BaLaAg₁₀ (Pmmm)
functional: r2SCAN
mean density of states in a window of roughly ±0.4 eV centred on EF: 0.433 states/eV per atom

BP, sheet
functional: PBE
in-plane ⟨Y2D⟩: 135.8 N/m

WMoN₂ (Imm2), -1% uniaxial strain along [010]
functional: PBEsol
cell volume per atom: 9.8 Å³/atom

VSe₂ (vanadium(IV) selenide) (P-3m1), +0.75% biaxial strain in the (0001) plane
functional: LDA
mean density of states in a window of roughly ±0.4 eV centred on EF: 0.673 states/eV per atom
maximum local spin moment: 0.297 μ_B

BaMnPBi (I4/mmm), -3% uniaxial strain along [001]
functional: MACE-MPA-0 (machine-learned potential)
remark: not the ground state
cell volume per atom: 26.6 Å³/atom

Ti₂Nb₃CrN₆ (P3m1), +1% uniaxial strain along [11-20]
functional: PET-OMat-S (machine-learned potential)
cell volume per atom: 10.2 Å³/atom

VNbO₄ (Pc)
functional: SCAN
net spin moment: 0.33 μ_B/atom

HfMoN₂ (P-3m1)
functional: SevenNet-l3i5 (machine-learned potential)
C44: 91.16 GPa
Poisson's ratio (Voigt–Reuss–Hill average): 0.372
polycrystalline longitudinal elastic wave velocity vl: 6.553 km s⁻¹
polycrystalline transverse sound velocity: 2.957 km s⁻¹
θD from elastic constants: 443.2 K

CaFCl (P4/nmm)
functional: LDA
cell volume per atom: 15.9 Å³/atom
lab value: volume = 17.23 Å³/atom (diffraction)

rutile vanadium(IV) oxide, at 3 GPa
functional: PBE
cell volume per atom: 9.8 Å³/atom
lab value: VO2 (P42/mnm) at ambient pressure: volume = 9.77 Å³/atom (diffraction)

SbGa₂P₂As (Imm2), -3% biaxial strain in the (100) plane, other dimensions held
functional: PBE
mean density of states in a window of roughly ±0.2 eV centred on EF: 0.179 states/eV per atom
ΔE vs. the undeformed cell: 19.77 meV atom⁻¹
direction-averaged in-plane stress σip (positive for tension): -4.674 GPa

Fe7Pt8Ni (Cmmm), at 16 GPa
functional: PBE
mean density of states in a window of roughly ±0.4 eV centred on EF: 0.767 states/eV per atom
spin polarization near the Fermi level: -28.81 %
maximum local spin moment: 2.980 μ_B

L12 Pt₃Zn
functional: rev-vdW-DF2
remark: without LO-TO splitting
highest-frequency Γ mode without LO–TO splitting: 192 cm-1

Al₂ScInN₄ (P2/m), +2.4% uniaxial strain along [001], other dimensions held
functional: SCAN
remark: doubtful
conduction-band effective mass: 0.41 m₀

β-lithium aluminide (Fd-3m)
functional: PBEsol
cell volume per atom: 15.8 Å³/atom

Li₂ClBr (R-3m), +0.75% shear strain between [1-100] and [0001]
functional: PBE
static relative permittivity: 17.3